Computed values

monoclinic ordered W$_{0.25}$Mo$_{0.75}$ in P2/m, #10 by MACE-MPA-0 (machine-learned potential) -> V/N 15.8 A^3/atom
cubic WZn$_{6}$O$_{8}$ in Fm$\bar{3}$m, #225 by PET-OMAD-S (machine-learned potential) -> V/N 10.8 A^3/atom
orthorhombic NiRb$_{2}$Te$_{2}$ in Immm, #71, +1% uniaxial strain along [010] by AM05 -> V/N 33.7 A^3/atom
Ru in Fm-3m by r2SCAN+rVV10 -> V/N 13.5 A^3/atom [expt.: Ru (P63/mmc): volume 13.55 Å³/atom (diffraction)]
monoclinic Hf$_{2}$CN in C2/m, #12, -2% uniaxial strain along [100] by DFT (PBEsol) -> V/N 11.7 A^3/atom
hexagonal Ru$_{3}$Mo$_{3}$Ge$_{2}$Si in P$\bar{6}$, #174 by PET-OMat-S (machine-learned potential) -> V/N 14.7 A^3/atom
trigonal ordered In$_{0.5}$Ga$_{0.5}$N in P3m1, #156 by PBE+D3 -> V/N 13.9 A^3/atom
trigonal Na$_{2}$PO$_{8}$Cl in P3, #143, -1.5% uniaxial strain along [0001] by MACE-MPA-0 (machine-learned potential) -> V/N 24.7 A^3/atom
CdI2 in R-3m by rev-vdW-DF2 -> V/N 37.3 A^3/atom [expt.: CdI2 (P3m1): volume 35.48 Å³/atom (diffraction)]
ZrPt2Se6 in P-3m1, -1.2% biaxial strain in the (0001) plane by rev-vdW-DF2 -> V/N 22.0 A^3/atom
Ba3ZrTi2O9 in Cmmm, +1.5% uniaxial strain along [100] by MACE-MPA-0+D3(BJ) (machine-learned potential) -> V/N 13.7 A^3/atom
monoclinic W$_{3}$NbS$_{3}$Se$_{5}$ in Cm, #8, -0.5% uniaxial strain along [001] by PBE+D3(BJ) -> V/N 19.2 A^3/atom
trigonal Nb$_{2}$BiAsS$_{4}$ in P$\bar{3}$m1, #164 by DFT (PBE) -> V/N 20.8 A^3/atom
HfSiSe4 in P-4m2 by PW91 -> V/N 23.3 A^3/atom
Pt3PdGe2Si2 in Pm, at 2 GPa by DFT-LDA -> V/N 15.0 A^3/atom
trigonal ordered In$_{0.5}$Ga$_{0.5}$Se$_{0.75}$Te$_{0.25}$ in P3m1, #156 by PBE+D3(BJ) -> V/N 28.0 A^3/atom